First-principles data

trigonal Cu1 O8 Rb1 S2 (space group P321); DFT-r2SCAN; V/N: 14 Å3/atom
Aurivillius phase Bi2CoO2F4 (space group I4/mmm); r2SCAN+U+rVV10; ΔH_f: -2.1 eV atom⁻¹
monoclinic K1 O8 S2 V1 (space group C2/m); r2SCAN+U; ΔH_f: -2.0 eV atom⁻¹
rhombohedral O6 Pb1 Sr1 Ti2 (space group R3m); DFT-r2SCAN; mass per unit volume: 6.60 g cm⁻³; cohesive energy: 6.09 eV atom⁻¹
YAcF6 (space group P21/m); r2SCAN+rVV10; magnetic moment: 0.0 Bohr magnetons per atom
Au3SI (space group R3m); rev-vdW-DF2; mass per unit volume: 8.93 g cm⁻³; formation energy ΔE_cp relative to the most competing phases: 108 meV atom⁻¹
Ruddlesden-Popper Sr2HfO4 (space group I4/mmm); DFT-PBE; ΔH_f: -3.1 eV atom⁻¹
hexagonal Li1 P1 Sr1 (space group P-6m2); HSEsol; V/N: 22 Å3/atom
trigonal Li1 Se2 Y1 (space group P3m1); DFT-HSE06; theoretical minimum direct band gap: 3.76 eV; mass per unit volume: 4.17 g cm⁻³
orthorhombic Nb1 O2 V1 (space group Cmmm); DFT-r2SCAN; theoretical electronic band gap: 0.0 eV
YMn8Fe4 (space group Cm); DFT-r2SCAN; mass per unit volume: 6.72 g cm⁻³; formation energy ΔE_cp relative to the most competing phases: 58 meV atom⁻¹; cohesive energy: 3.71 eV atom⁻¹; electronic DOS g(E_F): 0.72 per eV per atom
CrB-type manganese monoboride; DFT-r2SCAN; V/N: 8 Å3/atom [observed: MnB (Pnma): volume 8.59 Å³/atom (300 K, diffraction)]
tetragonal Fe2 Se4 Si1 (space group P-42m); DFT-r2SCAN; magnetic moment: 0.0 Bohr magnetons per atom
tetragonal Cr1 F1 O1 (space group P4_2/m); r2SCAN+U; mass per unit volume: 4.56 g cm⁻³; formation energy ΔE_cp relative to the most competing phases: 43 meV atom⁻¹
orthorhombic Nb1 Rh1 Sb1 (space group Pnma); DFT-PBE; mass per unit volume: 9.77 g cm⁻³; formation energy ΔE_cp relative to the most competing phases: 95 meV atom⁻¹; cohesive energy: 5.46 eV atom⁻¹; electronic DOS g(E_F): 0.72 per eV per atom
CdMo6S8 (space group P-1); DFT-r2SCAN; ΔH_f: -0.8 eV atom⁻¹